At the rev-vdW-DF2 level, Zn5S3SeTe (Imm2) (remark: doubtful: it includes the strain energy of another functional's geometry) shows an E_form of -0.7 eV atom⁻¹.

At the PET-OMat-S (machine-learned potential) level, tetragonal GeO₂ (remark: without LO-TO splitting) shows a highest-frequency Γ mode without LO–TO splitting of 781 cm^-1. When GeO2 (P42/mnm) is measured, the highest zone-centre phonon is 873 cm⁻¹ (rutile-type, 300 K, micro-Raman spectroscopy).

According to GGA-PBE, zinc-blende BeSe (F-43m) (+1.5% shear strain between [110] and [001]) has a theoretical band gap of 2.6 eV. Experiment gives unstrained BeSe (F-43m) a band gap of 4.2 eV.

According to LDA, Fe₂LaGe₂ (I4/mmm) has a N(E) within ~0.2 eV of EF of 0.765 states/eV per atom.

According to GGA-PBE, Au₂AsPO₈ (C2) (+0.5% biaxial strain in the (001) plane) has a maximum distance from As to its first-shell neighbors of 1.737 angstrom and a strain component in the direction normal to (001) of -0.427 %.

At the GGA-PBEsol level, MgAs₂O₅ (Cmcm) (remark: doubtful) shows a N(E) within ~0.4 eV of EF of 0.180 states/eV per atom.

At the GGA-PBE level, AuPtCs₂O₆ (Fm-3m) (at 5 GPa) shows a mean atomic volume of 15 Å³ per atom.

At the r²SCAN level, Al₂Ga₃InSb₆ (Cm) shows a reciprocal of the direction-averaged inverse hole effective mass of 0.118 m₀.

At the rVV10 level, TlGaSSe (P-6m2) (remark: without LO-TO splitting) shows a highest-frequency Γ mode without LO–TO splitting of 290 cm^-1.

According to LDA, MnAuC₂O₆ (R-3) (at 20 GPa) has a volume change of -16.46 %.

According to PBE+D3, In₄SbBi₃ (Pmma) (Pmma order with 50% unlike pairs) (remark: doubtful: it includes the strain energy of another functional's geometry) has a ΔE relative to the Pmma ordered structure (25% unlike pairs) of -2.351 meV/atom.

At the Vashishta (force field) level, wurtzite SiC (+1.5% biaxial strain in the (0001) plane, other dimensions held) shows a lowest zone-center optical phonon frequency (negative if imaginary) of 265.6 cm^-1.